Relaxed structures from a DFT study of Cr on Cd's site in CdTe (F-43m)

They can include metastable forms and reference structures, such as a clean host or a free molecule. Learned potentials proposed many of the starting structures, and made any amorphous part.

A periodic cell (Cd26CrTe27, net moment 4 μB), relaxed in r2SCAN+rVV10:
54
Lattice="9.7754 0 -9.7754 0 9.7754 -9.7754 9.7754 9.7754 0" pbc="T T T"
Cd 13.011 13.022 -19.513
Cd 16.303 16.315 -19.523
Te 11.357 11.34 -17.97
Te 18.01 17.927 -17.978
Te 14.663 14.656 -17.919
Cd 9.767 6.528 -16.276
Cd 6.55 9.763 -16.308
Cd 13.019 9.807 -16.284
Cd 9.807 13.024 -16.291
Cd 16.292 13.04 -16.284
Te 11.409 8.139 -14.658
Te 8.15 11.399 -14.661
Te 14.663 11.404 -14.654
Te 17.918 14.658 -14.657
Te 14.664 17.923 -14.654
Te 11.408 14.661 -14.647
Cd 6.516 6.505 -13.015
Cd 13.034 6.519 -13.023
Cd 9.781 9.777 -13.027
Cd 16.307 9.79 -13.029
Cd 13.053 13.05 -13.014
Te 11.41 4.87 -11.4
Te 8.145 8.136 -11.403
Te 14.674 8.139 -11.408
Te 17.999 11.349 -11.4
Te 4.878 11.405 -11.397
Te 11.408 11.404 -11.406
Te 8.141 14.671 -11.397
Te 14.666 14.661 -11.368
Te 11.305 17.978 -11.349
Cd 6.564 3.229 -9.788
Cd 9.778 6.512 -9.777
Cd 3.225 6.56 -9.778
Cd 6.516 9.779 -9.774
Cd 13.039 9.776 -9.784
Cr 19.537 9.781 -9.784
Cd 9.774 13.042 -9.779
Te 11.407 8.137 -8.152
Te 8.142 11.405 -8.15
Te 14.68 11.389 -8.159
Te 11.39 14.677 -8.156
Te 8.16 4.861 -8.148
Te 4.871 8.154 -8.146
Cd 3.268 3.281 -6.546
Cd 6.51 6.512 -6.541
Cd 13.033 6.517 -6.515
Cd 9.774 9.78 -6.525
Te 4.886 4.884 -4.893
Te 8.133 8.138 -4.911
Te 11.409 11.411 -4.915
Cd 0.007 3.265 -3.26
Cd 6.516 3.272 -3.251
Cd 9.761 6.534 -3.257
Cd 3.235 0.019 -3.245

A periodic cell (Cd26CrTe27, charge +2, net moment 2 μB), relaxed in HSE06:
54
Lattice="9.7754 0 -9.7754 0 9.7754 -9.7754 9.7754 9.7754 0" pbc="T T T"
Te 11.262 11.284 -18.069
Te 17.954 18.017 -17.953
Te 14.658 14.646 -17.925
Te 11.4 8.155 -14.656
Te 14.664 11.399 -14.662
Te 11.403 14.647 -14.67
Te 17.922 14.646 -14.657
Te 14.663 17.898 -14.666
Te 8.152 11.396 -14.642
Cd 6.527 6.523 -13.022
Cd 9.778 9.778 -13.005
Cd 13.027 13.03 -13.027
Te 11.401 4.901 -11.402
Te 8.144 8.139 -11.406
Te 14.656 8.155 -11.398
Te 4.909 11.396 -11.397
Te 11.403 11.401 -11.403
Te 14.667 14.648 -11.402
Te 8.161 14.662 -11.391
Te 11.38 18.018 -11.369
Te 18.056 11.298 -11.264
Cd 9.775 6.549 -9.775
Cd 6.544 9.779 -9.772
Cd 13.006 9.777 -9.776
Cd 9.775 13.017 -9.773
Cr 9.771 19.442 -9.781
Cd 6.508 3.275 -9.717
Cd 3.28 6.518 -9.733
Te 14.639 11.394 -8.153
Te 11.389 14.66 -8.158
Te 8.148 4.901 -8.148
Te 11.403 8.138 -8.145
Te 4.896 8.156 -8.148
Te 8.147 11.4 -8.146
Cd 6.476 0.075 -6.473
Cd 3.257 3.287 -6.516
Cd 9.724 3.271 -6.51
Cd 0.036 6.518 -6.493
Cd 6.506 6.531 -6.5
Cd 13.024 6.522 -6.529
Cd 3.253 9.765 -6.521
Cd 9.772 9.776 -6.541
Cd 6.524 13.03 -6.523
Te 4.887 4.878 -4.887
Te 8.152 8.153 -4.89
Te 11.396 11.394 -4.909
Cd 3.306 0.075 -3.302
Cd 0.056 3.272 -3.264
Cd 6.521 3.288 -3.254
Cd 3.274 6.531 -3.269
Cd 9.748 6.519 -3.273
Cd 6.524 9.762 -3.249
Cd 3.264 3.272 -0.052
Cd 6.501 6.518 -0.033

A periodic cell (Cd26CrTe27, charge +1, net moment 3 μB), relaxed in HSE06:
54
Lattice="9.7754 0 -9.7754 0 9.7754 -9.7754 9.7754 9.7754 0" pbc="T T T"
Te 18 18.031 -18.006
Te 11.386 11.273 -17.936
Te 14.674 14.671 -17.93
Cd 9.798 6.552 -16.294
Cd 9.778 13.026 -16.282
Te 14.664 11.432 -14.661
Te 11.4 14.671 -14.652
Te 17.934 14.666 -14.667
Te 14.665 17.922 -14.662
Te 11.409 8.14 -14.641
Te 8.156 11.399 -14.646
Cd 6.523 6.519 -13.027
Cd 9.779 9.775 -13.011
Cd 13.025 13.048 -13.016
Te 11.391 4.849 -11.389
Te 8.148 8.13 -11.402
Te 14.637 8.137 -11.412
Te 17.943 11.253 -11.387
Te 4.902 11.398 -11.392
Te 11.4 11.406 -11.401
Te 8.152 14.671 -11.399
Te 14.659 14.666 -11.388
Te 11.32 18.03 -11.329
Cr 9.779 0.066 -9.773
Cd 9.775 6.518 -9.775
Cd 16.299 6.552 -9.799
Cd 6.539 9.775 -9.771
Cd 13.01 9.772 -9.78
Cd 3.264 13.023 -9.772
Cd 9.774 13.038 -9.774
Cd 16.297 13.014 -9.765
Cd 3.253 6.552 -9.748
Te 8.162 4.849 -8.159
Te 14.644 11.394 -8.158
Te 11.394 14.67 -8.153
Te 4.907 8.142 -8.141
Te 11.399 8.129 -8.149
Te 8.149 11.404 -8.149
Cd 6.509 0.061 -6.506
Cd 3.254 3.28 -6.522
Cd 6.523 6.49 -6.528
Cd 13.032 6.522 -6.521
Cd 3.304 9.749 -6.469
Cd 9.77 9.771 -6.536
Cd 6.532 13.048 -6.527
Te 4.885 4.874 -4.89
Te 8.137 8.136 -4.913
Te 11.393 11.395 -4.907
Cd 3.27 0.06 -3.268
Cd 6.52 3.281 -3.253
Cd 3.249 6.49 -3.25
Cd 9.754 6.551 -3.256
Cd 6.469 9.741 -3.305
Cd 9.785 13.017 -3.257

A periodic cell (Cd26CrTe27, net moment 4 μB), relaxed in HSE06:
54
Lattice="9.7754 0 -9.7754 0 9.7754 -9.7754 9.7754 9.7754 0" pbc="T T T"
Te 11.351 11.38 -17.962
Te 18.005 17.913 -17.989
Te 14.666 14.674 -17.919
Cd 6.565 9.774 -16.333
Cd 13.009 9.816 -16.31
Cd 16.29 13.041 -16.291
Te 11.411 8.145 -14.668
Te 8.157 11.399 -14.675
Te 14.661 11.401 -14.665
Te 11.414 14.672 -14.66
Te 17.914 14.668 -14.664
Te 14.664 17.959 -14.66
Cd 9.767 3.277 -13.026
Cd 6.507 6.538 -13.038
Cd 13.041 6.528 -13.035
Cd 3.216 9.777 -12.987
Cd 9.778 9.777 -13.036
Cd 16.313 9.812 -13.019
Cd 13.039 13.041 -13.032
Te 11.406 4.892 -11.406
Te 8.143 8.146 -11.404
Te 14.674 8.146 -11.411
Te 4.869 11.399 -11.389
Te 11.408 11.395 -11.408
Te 17.967 11.381 -11.372
Te 8.139 14.632 -11.413
Te 14.66 14.669 -11.403
Te 11.326 17.914 -11.332
Cd 6.534 3.27 -9.788
Cd 13.019 3.275 -9.752
Cd 3.253 6.519 -9.755
Cd 9.775 6.527 -9.774
Cd 6.512 9.779 -9.771
Cd 13.039 9.775 -9.779
Cd 9.776 13.029 -9.774
Cr 9.77 19.525 -9.78
Te 14.681 11.391 -8.16
Te 8.143 4.892 -8.144
Te 4.876 8.149 -8.139
Te 11.406 8.143 -8.145
Te 8.142 11.396 -8.142
Te 11.413 14.63 -8.136
Cd 3.273 3.236 -6.507
Cd 9.79 3.28 -6.521
Cd 0.019 6.511 -6.513
Cd 6.511 6.529 -6.513
Cd 13.048 6.543 -6.505
Cd 9.773 9.775 -6.513
Te 4.886 4.874 -4.889
Te 8.14 8.143 -4.882
Te 11.393 11.394 -4.875
Cd 6.505 3.241 -3.265
Cd 9.763 6.514 -3.256
Cd 6.528 6.521 -0.013

A periodic cell (Cd26CrTe27, charge -1, net moment 5 μB), relaxed in HSE06:
54
Lattice="9.7754 0 -9.7754 0 9.7754 -9.7754 9.7754 9.7754 0" pbc="T T T"
Cd 12.999 13.018 -19.504
Cd 16.321 16.32 -19.517
Te 11.346 11.358 -17.979
Te 14.657 14.663 -17.927
Te 17.949 17.941 -17.945
Cd 12.996 9.835 -16.328
Cd 9.823 13.017 -16.322
Cd 16.282 13.052 -16.283
Cd 13.045 16.306 -16.283
Cd 19.521 16.317 -16.314
Cd 16.328 19.529 -16.317
Te 11.41 8.139 -14.677
Te 8.149 11.408 -14.67
Te 14.66 11.393 -14.667
Te 11.404 14.661 -14.668
Te 17.922 14.662 -14.658
Te 14.664 17.937 -14.66
Cd 6.509 6.528 -13.037
Cd 13.036 6.532 -13.032
Cd 9.781 9.779 -13.048
Cd 16.327 9.836 -13.001
Cd 6.518 13.031 -13.029
Cd 19.509 13.021 -13
Cd 13.046 13.05 -13.041
Cd 9.81 16.317 -13.009
Cd 13.002 19.531 -13
Te 11.411 4.882 -11.411
Te 8.148 8.147 -11.401
Te 14.68 8.14 -11.412
Te 4.875 11.407 -11.402
Te 11.409 11.398 -11.407
Te 17.972 11.364 -11.355
Te 8.143 14.659 -11.408
Te 14.669 14.659 -11.398
Te 11.38 17.938 -11.379
Cd 9.777 6.509 -9.772
Cd 6.498 9.779 -9.77
Cd 13.054 9.778 -9.778
Cd 9.776 13.044 -9.775
Cd 16.33 13.017 -9.812
Cd 13.009 16.316 -9.804
Cr 9.771 19.51 -9.782
Te 8.142 4.881 -8.137
Te 4.872 8.138 -8.139
Te 11.403 8.147 -8.147
Te 8.141 11.398 -8.143
Te 14.675 11.403 -8.146
Te 11.407 14.656 -8.142
Cd 6.517 6.532 -6.515
Cd 9.771 9.779 -6.498
Cd 13.034 13.027 -6.517
Te 4.886 4.879 -4.888
Te 8.139 8.139 -4.873
Te 11.401 11.405 -4.877

A periodic cell (Cd26CrTe27, charge +4), relaxed in HSE06:
54
Lattice="9.7754 0 -9.7754 0 9.7754 -9.7754 9.7754 9.7754 0" pbc="T T T"
Te 11.21 11.232 -18.102
Te 18.074 18.074 -18.073
Te 14.667 14.638 -17.933
Te 11.397 8.156 -14.655
Te 8.145 11.393 -14.65
Te 14.665 11.388 -14.664
Te 17.935 14.639 -14.664
Te 11.402 14.651 -14.659
Te 14.671 17.912 -14.669
Cd 6.521 6.525 -13.04
Cd 13.035 6.527 -13.038
Cd 9.767 9.803 -13.018
Cd 13.031 13.058 -13.027
Te 11.396 4.887 -11.397
Te 8.143 8.124 -11.415
Te 14.654 8.151 -11.401
Te 4.899 11.381 -11.396
Te 11.4 11.389 -11.402
Te 8.15 14.644 -11.397
Te 14.661 14.65 -11.399
Te 18.092 11.241 -11.215
Te 11.264 18.076 -11.25
Cd 9.783 6.558 -9.785
Cd 6.538 9.788 -9.781
Cd 13.016 9.801 -9.768
Cd 9.772 13.049 -9.771
Cr 9.769 19.518 -9.776
Cd 6.496 3.283 -9.714
Cd 3.262 6.521 -9.732
Te 8.161 4.897 -8.161
Te 4.895 8.144 -8.152
Te 11.413 8.12 -8.145
Te 8.151 11.376 -8.149
Te 14.647 11.389 -8.147
Te 11.396 14.642 -8.149
Cd 6.5 0.054 -6.499
Cd 3.257 3.268 -6.501
Cd 9.719 3.287 -6.494
Cd 0.049 6.52 -6.504
Cd 6.516 6.518 -6.514
Cd 13.041 6.53 -6.517
Cd 3.258 9.764 -6.527
Cd 9.781 9.786 -6.531
Cd 6.532 13.055 -6.526
Te 4.882 4.887 -4.886
Te 8.154 8.139 -4.891
Te 11.397 11.376 -4.897
Cd 3.279 0.041 -3.274
Cd 0.054 3.264 -3.267
Cd 6.501 3.275 -3.257
Cd 9.743 6.531 -3.25
Cd 6.53 9.766 -3.253
Cd 3.268 3.267 -0.051
Cd 6.508 6.526 -0.042

A periodic cell (Cd26CrTe27, charge -2), relaxed in HSE06:
54
Lattice="9.7754 0 -9.7754 0 9.7754 -9.7754 9.7754 9.7754 0" pbc="T T T"
Cd 13.019 13.004 -19.486
Cd 16.376 16.371 -19.482
Te 18.131 18.096 -18.126
Te 11.348 11.298 -17.973
Te 14.676 14.69 -17.928
Cd 19.489 16.376 -16.366
Cd 16.399 19.455 -16.39
Cd 13.037 9.795 -16.284
Cd 9.827 13.001 -16.303
Cd 16.291 13.074 -16.273
Cd 13.067 16.31 -16.261
Te 11.401 8.13 -14.662
Te 8.135 11.393 -14.682
Te 14.674 11.413 -14.653
Te 11.402 14.684 -14.655
Te 17.949 14.685 -14.656
Te 14.671 17.974 -14.655
Cd 16.271 16.301 -13.052
Cd 13.031 6.523 -13.008
Cd 9.78 9.794 -13.047
Cd 16.325 9.812 -13.004
Cd 6.526 13.029 -13.02
Cd 19.496 12.979 -12.992
Cd 13.054 13.072 -13.035
Cd 9.854 16.367 -12.952
Cd 12.938 19.459 -12.927
Te 11.402 4.851 -11.395
Te 8.145 8.145 -11.402
Te 14.678 8.137 -11.393
Te 4.864 11.396 -11.408
Te 11.409 11.411 -11.402
Te 8.142 14.672 -11.412
Te 14.669 14.684 -11.373
Te 18.037 11.257 -11.294
Te 11.207 18.095 -11.194
Cd 9.779 6.508 -9.771
Cd 6.5 9.795 -9.767
Cd 13.056 9.791 -9.771
Cd 16.337 12.976 -9.835
Cd 9.779 13.075 -9.769
Cd 12.96 16.374 -9.83
Cr 9.814 0.129 -9.74
Te 8.152 4.851 -8.15
Te 4.885 8.132 -8.145
Te 11.407 8.142 -8.141
Te 8.148 11.41 -8.139
Te 14.691 11.394 -8.133
Te 11.419 14.67 -8.129
Cd 3.265 3.253 -6.514
Cd 6.543 6.526 -6.52
Cd 9.778 9.79 -6.49
Te 4.894 4.884 -4.882
Te 8.161 8.133 -4.869
Te 11.42 11.395 -4.861

A periodic cell (Cd26CrTe27, charge -2, net moment 4 μB), relaxed in HSE06:
54
Lattice="9.7754 0 -9.7754 0 9.7754 -9.7754 9.7754 9.7754 0" pbc="T T T"
Cd 13.024 13.025 -19.492
Cd 16.336 16.341 -19.514
Te 17.979 17.971 -17.964
Te 11.396 11.381 -17.928
Te 14.678 14.682 -17.924
Cd 9.752 6.564 -16.317
Cd 13.028 9.82 -16.295
Cd 9.829 13.023 -16.3
Cd 16.293 13.057 -16.277
Cd 13.046 16.307 -16.28
Cd 16.337 19.525 -16.323
Te 11.418 8.14 -14.668
Te 8.151 11.406 -14.672
Te 14.676 11.406 -14.651
Te 11.403 14.679 -14.65
Te 17.941 14.677 -14.659
Te 14.669 17.949 -14.656
Cd 6.518 6.529 -13.031
Cd 13.032 6.521 -13.015
Cd 9.786 9.784 -13.041
Cd 16.326 9.821 -13.001
Cd 6.524 13.033 -13.024
Cd 19.514 13.018 -13.004
Cd 13.049 13.055 -13.033
Cd 9.818 16.339 -12.991
Cd 13.004 19.527 -12.988
Te 11.415 4.864 -11.4
Te 8.152 8.148 -11.395
Te 14.685 8.142 -11.405
Te 4.877 11.408 -11.396
Te 11.411 11.41 -11.403
Te 17.962 11.371 -11.366
Te 8.148 14.679 -11.404
Te 14.665 14.676 -11.384
Te 11.366 17.97 -11.347
Cr 9.798 0.051 -9.755
Cd 9.78 6.504 -9.77
Cd 3.234 6.563 -9.795
Cd 6.507 9.784 -9.762
Cd 13.051 9.781 -9.776
Cd 16.323 13.016 -9.813
Cd 9.78 13.059 -9.77
Te 8.149 4.863 -8.136
Te 4.881 8.141 -8.129
Te 11.406 8.145 -8.144
Te 8.148 11.41 -8.137
Te 14.682 11.403 -8.143
Te 11.413 14.676 -8.136
Cd 3.266 3.259 -6.511
Cd 6.536 6.522 -6.517
Cd 9.774 9.781 -6.497
Te 4.894 4.884 -4.881
Te 8.148 8.14 -4.864
Te 11.408 11.403 -4.869

A periodic cell (Cd26CrTe27, charge +4, net moment 2 μB), relaxed in HSE06:
54
Lattice="9.7754 0 -9.7754 0 9.7754 -9.7754 9.7754 9.7754 0" pbc="T T T"
Te 11.27 11.296 -18.062
Te 18.008 18.002 -18.006
Te 14.663 14.64 -17.921
Cd 16.303 13.052 -16.295
Te 11.399 8.152 -14.654
Te 14.663 11.39 -14.662
Te 11.404 14.642 -14.663
Te 17.925 14.642 -14.661
Te 14.666 17.903 -14.663
Te 8.145 11.393 -14.65
Cd 6.519 6.522 -13.035
Cd 9.764 9.795 -13.017
Cd 13.027 13.052 -13.025
Te 11.398 4.901 -11.398
Te 8.14 8.125 -11.41
Te 14.653 8.148 -11.401
Te 4.904 11.394 -11.404
Te 11.398 11.381 -11.402
Te 8.149 14.641 -11.402
Te 14.664 14.643 -11.403
Te 18.046 11.313 -11.272
Te 11.329 18.003 -11.311
Cd 9.774 6.558 -9.776
Cd 6.536 9.796 -9.784
Cd 13.013 9.795 -9.765
Cd 9.773 13.046 -9.775
Cr 9.768 19.497 -9.783
Cd 6.493 3.287 -9.708
Cd 3.287 6.503 -9.717
Te 8.153 4.902 -8.152
Te 11.409 8.122 -8.141
Te 4.899 8.152 -8.148
Te 8.151 11.379 -8.149
Te 14.646 11.388 -8.146
Te 11.399 14.639 -8.15
Cd 6.492 0.055 -6.49
Cd 3.266 3.274 -6.506
Cd 9.716 3.286 -6.496
Cd 0.054 6.505 -6.492
Cd 6.512 6.525 -6.509
Cd 13.036 6.528 -6.513
Cd 3.256 9.768 -6.518
Cd 9.783 9.792 -6.529
Te 4.883 4.892 -4.89
Te 8.15 8.146 -4.892
Te 11.405 11.386 -4.9
Cd 3.292 0.054 -3.284
Cd 0.065 3.284 -3.278
Cd 6.506 3.282 -3.27
Cd 3.264 6.527 -3.263
Cd 9.732 6.512 -3.274
Cd 6.52 9.771 -3.252
Cd 3.279 3.286 -0.06
Cd 6.494 6.509 -0.047

A periodic cell (Cd26CrTe27, charge -2, net moment 4 μB), relaxed in HSE06:
54
Lattice="9.7754 0 -9.7754 0 9.7754 -9.7754 9.7754 9.7754 0" pbc="T T T"
Cd 12.996 13.009 -19.515
Cd 16.317 16.315 -19.511
Te 11.349 11.352 -17.978
Te 14.652 14.656 -17.929
Te 17.942 17.95 -17.943
Cd 13.002 9.829 -16.322
Cd 9.81 13.007 -16.33
Cd 16.282 13.054 -16.28
Cd 19.515 16.319 -16.316
Cd 16.311 19.533 -16.307
Te 11.412 8.135 -14.678
Te 8.147 11.403 -14.667
Te 14.663 11.393 -14.664
Te 11.395 14.655 -14.672
Te 17.929 14.659 -14.654
Te 14.662 17.918 -14.664
Cd 6.524 6.528 -13.027
Cd 13.038 6.529 -13.032
Cd 9.791 9.778 -13.049
Cd 16.324 9.83 -13
Cd 6.528 13.041 -13.027
Cd 19.518 13.013 -12.994
Cd 13.047 13.053 -13.046
Cd 9.814 16.316 -13.008
Cd 13.017 19.535 -13.016
Te 11.409 4.883 -11.407
Te 14.681 8.137 -11.409
Te 8.151 8.155 -11.399
Te 4.881 11.407 -11.407
Te 11.415 11.402 -11.411
Te 17.971 11.362 -11.351
Te 8.149 14.666 -11.401
Te 14.673 14.659 -11.398
Te 11.384 17.95 -11.384
Cd 9.776 6.514 -9.771
Cd 6.497 9.78 -9.765
Cd 13.055 9.779 -9.783
Cd 9.775 13.031 -9.776
Cd 16.33 13.017 -9.803
Cd 13.011 16.316 -9.813
Cr 9.771 19.51 -9.78
Te 11.4 14.665 -8.151
Te 8.141 4.885 -8.136
Te 4.87 8.136 -8.141
Te 11.402 8.154 -8.148
Te 8.138 11.402 -8.139
Te 14.669 11.408 -8.144
Cd 6.515 6.535 -6.51
Cd 13.028 6.52 -6.52
Cd 9.765 9.78 -6.498
Cd 13.026 13.043 -6.522
Te 4.887 4.878 -4.887
Te 8.142 8.139 -4.868
Te 11.403 11.409 -4.882

A periodic cell (Cd26CrTe27, charge +2, net moment 2 μB), relaxed in DD-RSH-CAM:
54
Lattice="9.7754 0 -9.7754 0 9.7754 -9.7754 9.7754 9.7754 0" pbc="T T T"
Te 11.308 11.337 -18.029
Te 14.65 14.634 -17.924
Te 17.914 17.93 -17.911
Cd 9.786 6.526 -16.266
Cd 13.003 9.814 -16.323
Te 11.407 8.156 -14.667
Te 8.149 11.405 -14.652
Te 14.661 11.391 -14.663
Te 11.4 14.635 -14.675
Te 17.92 14.636 -14.654
Te 14.662 17.895 -14.664
Cd 6.528 6.519 -13.023
Cd 13.045 6.538 -13.039
Cd 9.775 9.782 -13.021
Cd 16.318 9.811 -13.006
Cd 13.027 13.033 -13.036
Te 11.409 4.893 -11.404
Te 8.145 8.135 -11.405
Te 14.669 8.152 -11.404
Te 4.903 11.406 -11.403
Te 11.402 11.401 -11.403
Te 14.669 14.638 -11.405
Te 8.16 14.684 -11.391
Te 11.419 17.939 -11.405
Te 18 11.371 -11.324
Cd 3.283 6.527 -9.756
Cd 9.776 6.533 -9.775
Cd 16.276 6.527 -9.775
Cd 6.531 9.782 -9.775
Cd 13.019 9.778 -9.778
Cd 9.771 13.037 -9.778
Cr 9.768 19.458 -9.775
Cd 6.523 3.265 -9.738
Te 11.387 14.681 -8.162
Te 8.148 4.892 -8.141
Te 11.404 8.134 -8.144
Te 4.888 8.155 -8.141
Te 8.147 11.399 -8.146
Te 14.646 11.4 -8.149
Cd 6.494 0.038 -6.486
Cd 9.764 3.247 -6.534
Cd 3.25 3.292 -6.522
Cd 6.514 6.537 -6.502
Cd 13.025 6.513 -6.527
Cd 9.772 9.777 -6.528
Cd 6.516 13.033 -6.521
Te 4.887 4.883 -4.888
Te 8.147 8.152 -4.875
Te 11.4 11.4 -4.902
Cd 3.292 0.04 -3.282
Cd 9.781 6.529 -3.271
Cd 0.033 3.263 -3.248
Cd 6.531 3.293 -3.247
Cd 3.245 3.251 -0.016

A periodic cell (Cd26CrTe27, charge +2, net moment 4 μB), relaxed in DD-RSH-CAM:
54
Lattice="9.7754 0 -9.7754 0 9.7754 -9.7754 9.7754 9.7754 0" pbc="T T T"
Te 11.378 11.299 -17.95
Te 14.655 14.639 -17.934
Te 17.912 17.982 -17.911
Cd 9.759 6.548 -16.289
Cd 13.044 9.789 -16.283
Cd 9.785 13.014 -16.318
Cd 16.295 13.053 -16.293
Te 11.403 8.136 -14.656
Te 14.66 11.405 -14.665
Te 11.392 14.639 -14.672
Te 17.933 14.641 -14.656
Te 14.662 17.886 -14.664
Te 8.145 11.405 -14.649
Cd 9.77 3.242 -13.008
Cd 6.523 6.511 -13.026
Cd 13.035 6.533 -13.029
Cd 9.774 9.789 -13.028
Cd 16.28 9.792 -13.045
Cd 13.033 13.053 -13.031
Te 11.401 4.866 -11.4
Te 8.146 8.13 -11.405
Te 14.659 8.137 -11.4
Te 17.943 11.302 -11.379
Te 4.903 11.406 -11.406
Te 11.4 11.397 -11.401
Te 14.667 14.642 -11.391
Te 8.158 14.684 -11.394
Te 11.416 17.983 -11.411
Cd 6.54 3.244 -9.778
Cd 13.009 3.239 -9.769
Cd 3.261 6.549 -9.787
Cd 9.776 6.525 -9.775
Cd 16.293 6.548 -9.754
Cd 6.523 9.789 -9.775
Cd 13.029 9.789 -9.773
Cd 9.776 13.057 -9.774
Cr 9.766 19.498 -9.783
Te 11.394 14.681 -8.154
Te 8.152 4.866 -8.148
Te 4.896 8.136 -8.146
Te 11.403 8.13 -8.146
Te 8.15 11.396 -8.149
Te 14.649 11.403 -8.144
Cd 6.485 0.046 -6.483
Cd 3.248 3.297 -6.526
Cd 6.524 6.533 -6.513
Cd 13.028 6.512 -6.523
Cd 9.777 9.788 -6.519
Te 4.888 4.883 -4.887
Te 8.152 8.137 -4.888
Te 11.406 11.403 -4.899
Cd 3.293 0.047 -3.289
Cd 9.801 6.549 -3.256
Cd 6.531 3.302 -3.247

A periodic cell (Cd26CrTe27, charge +1, net moment 3 μB), relaxed in DD-RSH-CAM:
54
Lattice="9.7754 0 -9.7754 0 9.7754 -9.7754 9.7754 9.7754 0" pbc="T T T"
Cd 13.037 13.025 -19.533
Te 11.416 11.31 -17.91
Te 14.673 14.671 -17.929
Te 17.937 18.004 -17.941
Cd 9.78 6.555 -16.297
Cd 9.793 13.026 -16.286
Te 14.664 11.435 -14.661
Te 11.4 14.671 -14.653
Te 17.934 14.666 -14.666
Te 14.665 17.909 -14.662
Te 11.409 8.134 -14.644
Te 8.155 11.399 -14.649
Cd 6.521 6.515 -13.028
Cd 9.78 9.774 -13.015
Cd 13.028 13.054 -13.018
Te 11.393 4.844 -11.392
Te 8.147 8.128 -11.402
Te 14.64 8.132 -11.411
Te 17.913 11.295 -11.414
Te 4.899 11.398 -11.394
Te 11.401 11.407 -11.401
Te 8.15 14.673 -11.402
Te 14.661 14.666 -11.389
Te 11.387 18.003 -11.389
Cr 9.776 0.051 -9.776
Cd 9.775 6.513 -9.775
Cd 3.251 6.554 -9.767
Cd 16.302 6.556 -9.782
Cd 6.535 9.774 -9.77
Cd 13.015 9.771 -9.78
Cd 9.774 13.044 -9.774
Cd 16.299 13.016 -9.783
Te 8.159 4.844 -8.157
Te 14.647 11.395 -8.157
Te 4.904 8.136 -8.141
Te 11.4 8.128 -8.148
Te 8.148 11.405 -8.148
Te 11.398 14.673 -8.15
Cd 6.498 0.054 -6.495
Cd 3.252 3.279 -6.524
Cd 6.525 6.493 -6.531
Cd 13.033 6.519 -6.52
Cd 3.302 9.757 -6.471
Cd 9.769 9.771 -6.532
Cd 6.53 13.054 -6.524
Te 4.885 4.871 -4.89
Te 8.137 8.13 -4.91
Te 11.394 11.396 -4.903
Cd 3.281 0.053 -3.278
Cd 6.521 3.281 -3.251
Cd 9.772 6.555 -3.252
Cd 6.472 9.751 -3.302
Cd 9.767 13.018 -3.253
Cd 3.246 6.493 -3.248

A periodic cell (Cd26CrTe27, net moment 4 μB), relaxed in DD-RSH-CAM:
54
Lattice="9.7754 0 -9.7754 0 9.7754 -9.7754 9.7754 9.7754 0" pbc="T T T"
Te 17.978 17.899 -17.963
Te 11.367 11.4 -17.946
Te 14.666 14.674 -17.916
Cd 6.557 9.773 -16.325
Cd 13.015 9.81 -16.304
Cd 16.291 13.041 -16.292
Te 11.41 8.145 -14.666
Te 8.155 11.398 -14.674
Te 14.661 11.404 -14.665
Te 11.417 14.672 -14.661
Te 17.911 14.669 -14.663
Te 14.665 17.958 -14.66
Cd 9.772 3.282 -13.034
Cd 6.506 6.54 -13.039
Cd 3.224 9.775 -12.995
Cd 9.776 9.778 -13.035
Cd 16.307 9.806 -13.025
Cd 13.038 13.041 -13.03
Te 11.407 4.895 -11.406
Te 8.142 8.146 -11.405
Te 14.672 8.146 -11.411
Te 4.871 11.399 -11.391
Te 11.408 11.395 -11.408
Te 17.95 11.402 -11.388
Te 8.138 14.631 -11.414
Te 14.661 14.669 -11.406
Te 11.353 17.901 -11.358
Cd 6.525 3.275 -9.783
Cd 13.027 3.281 -9.758
Cd 3.257 6.514 -9.755
Cd 9.775 6.529 -9.774
Cd 6.512 9.779 -9.772
Cd 13.038 9.775 -9.778
Cd 9.776 13.029 -9.774
Cr 9.77 19.519 -9.78
Te 14.679 11.391 -8.158
Te 8.143 4.895 -8.144
Te 4.878 8.149 -8.139
Te 11.407 8.143 -8.145
Te 8.142 11.395 -8.143
Te 11.414 14.628 -8.136
Cd 3.273 3.234 -6.507
Cd 9.785 3.285 -6.513
Cd 0.02 6.506 -6.509
Cd 6.51 6.528 -6.512
Cd 13.05 6.546 -6.504
Cd 9.774 9.775 -6.514
Te 4.886 4.874 -4.889
Te 8.141 8.143 -4.884
Te 11.395 11.393 -4.877
Cd 6.505 3.239 -3.265
Cd 3.266 6.526 -3.261
Cd 9.762 6.51 -3.26
Cd 6.524 6.516 -0.014

A periodic cell (Cd26CrTe27, charge -1, net moment 5 μB), relaxed in DD-RSH-CAM:
54
Lattice="9.7754 0 -9.7754 0 9.7754 -9.7754 9.7754 9.7754 0" pbc="T T T"
Cd 13.001 13.02 -19.505
Cd 16.319 16.318 -19.518
Te 11.356 11.368 -17.969
Te 14.658 14.663 -17.927
Te 17.937 17.929 -17.933
Cd 12.998 9.834 -16.326
Cd 9.822 13.019 -16.32
Cd 16.282 13.051 -16.284
Cd 13.045 16.306 -16.283
Cd 19.521 16.314 -16.312
Cd 16.326 19.53 -16.315
Te 11.412 8.138 -14.677
Te 8.149 11.409 -14.669
Te 14.66 11.393 -14.667
Te 11.405 14.661 -14.668
Te 17.921 14.662 -14.658
Te 14.664 17.938 -14.66
Cd 6.509 6.528 -13.037
Cd 13.037 6.532 -13.033
Cd 9.781 9.778 -13.049
Cd 16.325 9.836 -13.003
Cd 6.517 13.031 -13.03
Cd 13.046 13.049 -13.04
Cd 19.51 13.023 -13.003
Cd 9.809 16.314 -13.012
Cd 13.005 19.531 -13.003
Te 11.412 4.883 -11.412
Te 8.148 8.147 -11.4
Te 14.679 8.139 -11.413
Te 4.876 11.409 -11.402
Te 11.409 11.398 -11.407
Te 17.962 11.376 -11.365
Te 8.142 14.658 -11.409
Te 14.669 14.659 -11.398
Te 11.392 17.926 -11.39
Cd 9.777 6.508 -9.773
Cd 6.497 9.779 -9.77
Cd 13.055 9.778 -9.778
Cd 9.776 13.043 -9.775
Cd 16.328 13.019 -9.811
Cd 13.012 16.313 -9.803
Cr 9.771 19.509 -9.782
Te 8.141 4.882 -8.135
Te 4.872 8.138 -8.138
Te 11.402 8.148 -8.148
Te 8.141 11.399 -8.143
Te 14.674 11.404 -8.146
Te 11.408 14.655 -8.14
Cd 6.517 6.531 -6.514
Cd 9.771 9.779 -6.498
Cd 13.035 13.027 -6.517
Te 4.886 4.879 -4.888
Te 8.138 8.138 -4.873
Te 11.401 11.407 -4.878
